Simulation summary

- cubic HfPbO₃ [Pm3̄m, No. 221]: HSEsol theoretical direct band gap 3.408 eV [lab value: HfPbO3 (perovskite, Pbam): band gap = 3.4 eV (optical measurement)]
- Bi₂Se₂Te, two-dimensional (2D) nanosheet, biaxial in-plane strain ε = -2%: HSE06@PBE theoretical direct band gap 1.810 eV
- ZrSi2GeO8 [P-1], at 12 GPa: r2SCANh theoretical direct band gap 4.402 eV
- Ruddlesden–Popper TiLaLiO₄: PBE+D3(BJ) theoretical direct band gap 2.511 eV
- La2YAl3O9 [Cmmm], +1.2% biaxial strain in the (001) plane: HSE06@PBE theoretical direct band gap 5.100 eV
- cubic ZnMg₃O₄ [Pm3̄m, No. 221]: PBE0 theoretical direct band gap 6.341 eV
- WMoO6 [P21/m], -3% uniaxial strain along [001], other dimensions held: GGA-PBE theoretical direct band gap 2.019 eV
- anti-CdCl2-type Cs₂O [R3̄m, No. 166], pressurized to 2 GPa: TPSS theoretical direct band gap 2.325 eV [lab value: Cs2O (R-3m) at ambient pressure: smallest direct gap = 2.2 eV (powder, 4.2 K, optical absorption)]
- Ge3Si3N8 [Cc], -0.5% biaxial strain in the (100) plane: HSE06@PBE theoretical direct band gap 5.020 eV
- tetragonal TaAlBa₂O₆ [P4/mmm, No. 123], -2% isotropic strain within the (001) plane: HSE06@PBE theoretical direct band gap 3.282 eV
- Ga3AlO6 [Cm], at 4 GPa: LDA theoretical direct band gap 2.692 eV [lab value: Al0.5Ga1.5O3 (alloy, monoclinic beta, C2/m): band gap = 5.15 eV (film, XPS energy loss onset)]
- Ba2ZrTiO6 [P4/mmm], +4.5% uniaxial strain along [001], other dimensions held: r2SCAN+rVV10 theoretical direct band gap 2.623 eV